{"formula": "In2CS", "sg": "P-4m2, no. 115", "xc": "HSE06 hybrid DFT", "remark": "doubtful", "CBM effective mass [m0]": 0.10}
{"formula": "Zr3Ga4", "sg": "Immm", "case": "+0.5% biaxial strain in the (001) plane", "xc": "r2SCAN meta-GGA", "cell parameter a [angstrom]": 3.841, "unit-cell parameter b [angstrom]": 3.929, "lattice parameter c [angstrom]": 17.42, "D_calc [g/cc]": 6.980, "mean nearest-neighbor separation [angstrom]": 2.591, "min. Zr–1NN distance [angstrom]": 2.797}
{"formula": "ordered AlAs0.8Sb0.2", "sg": "I-4, no. 82", "xc": "HSE06 hybrid DFT", "enthalpy of formation [eV/atom]": -0.56}
{"formula": "Co3Zn4", "sg": "R-3m, no. 166", "xc": "DFT (PBEsol)", "remark": "doubtful: the cells may differ in a second way, such as a distortion that only some of them made, so their differences needn't come from the stated change", "bulk modulus B [GPa]": 147}
{"formula": "Ga2AlAs3", "sg": "I-4m2, no. 119", "xc": "PET-OMat-S (machine-learned potential)", "remark": "without LO-TO splitting", "highest Γ-point phonon frequency [1/cm]": 364}
{"formula": "Nb3PbC", "sg": "Cmcm, no. 63", "case": "using the Nb3SnC cell parameters", "xc": "r2SCAN meta-GGA", "computed bandgap [eV]": 0.00}
{"formula": "RuAgCo2Al4", "sg": "I4/mmm, no. 139", "xc": "DFT (PBEsol)", "bulk modulus B [GPa]": 179}
{"formula": "Sc4Sb3Se", "sg": "Cmmm", "case": "+1% biaxial strain in the (001) plane", "xc": "HSE06 hybrid DFT", "computed bandgap [eV]": 0.00}
{"formula": "Pt2Ni3IrAl6", "sg": "Amm2, no. 38", "xc": "WC", "D(E) averaged from about 0.4 eV below to about 0.4 eV above E_F [states/eV per atom]": 0.407}
{"formula": "TiSe2 (titanium diselenide)", "sg": "P63mc, no. 186", "case": "external pressure of 1 GPa", "xc": "OFR2", "remark": "doubtful: the average over energy may be far from the value at the Fermi level itself, and can even change the other way", "D(E) averaged from about 0.2 eV below to about 0.2 eV above E_F [states/eV per atom]": 0.300}
{"formula": "BaSr3Pt4Te4", "sg": "C2/m", "xc": "MACE-MPA-0 (machine-learned potential)", "enthalpy of formation [eV/atom]": -1.08}
{"formula": "Cr5B3", "sg": "I4/mcm", "xc": "HSE06 hybrid DFT", "volume [A^3/atom]": 8.8, "experiment": "volume 9.91 Å³/atom (diffraction)"}